Simulation summary

PBEsol run on Sr₃HfTiO₇ (I4mm) finished: calculated direct band gap = 2.099 eV
PBEsol run on GeSiP2O (Cc) finished: calculated direct band gap = 1.244 eV
PBE0 run on ScIn₃O₆ (R3) finished: calculated direct band gap = 4.268 eV
HSE06 run on t-HfO₂ finished: calculated direct band gap = 6.478 eV [measured: HfO2 (monoclinic, P21/c): smallest direct gap = 5.61 eV (powder, 300 K, diffuse reflectance)]
WC run on ordered CsTa₀.₅Nb₀.₅O₃ (Pmm2), -3.6% (001) biaxial strain finished: calculated direct band gap = 2.437 eV
PBE run on ordered Cd₀.₂₅Zn₀.₇₅S₀.₅Te₀.₅ (Cmm2) finished: calculated direct band gap = 0.630 eV
PBE0 run on ordered Hf₀.₂₅Zr₀.₇₅O₂ (I4̄2m), -3.6% (001) biaxial strain finished: calculated direct band gap = 6.890 eV
HSE06@PBE run on Mg₄H₂O₅ (P3̄m1), uniaxially strained by +1% along [11̄00] finished: calculated direct band gap = 6.090 eV
PBE+D3(BJ) run on Mg₂CaHgO₄ (R3m), at p = 15 GPa finished: calculated direct band gap = 1.728 eV
PBE0 run on ZrSiC₂ (R3m), +3% (0001) biaxial strain finished: calculated direct band gap = 2.612 eV
r2SCAN run on KScSn₂O₆ (P4/mmm), constrained to the KYSn₂O₆ lattice finished: calculated direct band gap = 2.713 eV
LDA run on PbMgSSe (Pmm2) finished: calculated direct band gap = 0.188 eV
PBE run on LiBaGaF₆ (P3̄1c), uniaxially strained by -0.5% along [0001] finished: calculated direct band gap = 6.205 eV
PBE run on La₂YSc₃O₉ (P4/mmm) finished: calculated direct band gap = 2.645 eV
PBE0@PBE run on ordered Sr₀.₅Ca₀.₅SnO₃ (Imm2) finished: calculated direct band gap = 4.765 eV
LDA run on Sc2Ge2S5 (P-3m1) finished: calculated direct band gap = 0.711 eV